DFT results

According to WC, NiAs-type IrSn (P63/mmc) (remark: doubtful: it includes the strain energy of another functional's geometry) has a heat of formation of -0.23 eV atom⁻¹.

According to r2SCAN, SnLi2Te3 (Cm, no. 8) (Cm site ordering) has a heat of formation of -0.62 eV atom⁻¹.

According to HSE06, GaRhSc (Pnma, no. 62) (remark: doubtful: it includes the strain energy of another functional's geometry) has a heat of formation of -1.03 eV atom⁻¹.

According to vdW-DF3-opt2, BiSeBr (P3m1, no. 156) has a heat of formation of -0.68 eV atom⁻¹.

At the HSE06 level, B2 RuTi shows a heat of formation of -1.01 eV atom⁻¹. As measured, RuTi (Pm-3m) has a formation enthalpy of -154 kJ/mol, or -0.7981 eV/atom (calorimetry).

According to revTPSS, Rb2GeSe2O8 (R-3m) has a heat of formation of -1.06 eV atom⁻¹.

At the PBEsol level, Cu4InCo (Pm, no. 6) shows a heat of formation of 0.17 eV atom⁻¹.

At the BEEF-vdW level, Co5Al4Ge (P4/mmm) (spins ferromagnetic) (remark: doubtful: it includes the strain energy of another functional's geometry) shows a heat of formation of -0.48 eV atom⁻¹.

According to r2SCAN, IrCs2F6 (Fm-3m, no. 225) has a heat of formation of -2.41 eV atom⁻¹.

According to r2SCAN, VMgO3 (Cmcm, no. 63) has a heat of formation of -2.85 eV atom⁻¹.

At the MACE-MPA-0 (machine-learned potential) level, Sn4InCu2Au (P-3m1, no. 164) shows a heat of formation of -0.04 eV atom⁻¹.

According to PET-OMat-S (machine-learned potential), Al5Cu2Ni2Rh (P4mm, no. 99) has a heat of formation of -0.55 eV atom⁻¹.

According to r2SCAN, InCu5F8 (R-3m, no. 166) has a heat of formation of -1.49 eV atom⁻¹.

According to LDA, ordered Mg0.125Hg0.875O (Cm, no. 8) (remark: doubtful: it includes the strain energy of another functional's geometry) has a heat of formation of -0.64 eV atom⁻¹.

According to HSE06, MgBaO2 (P4/mmm, no. 123) has a heat of formation of -2.01 eV atom⁻¹.

At the PBEsol level, RaAgSH (P4/nmm) shows a heat of formation of -0.74 eV atom⁻¹.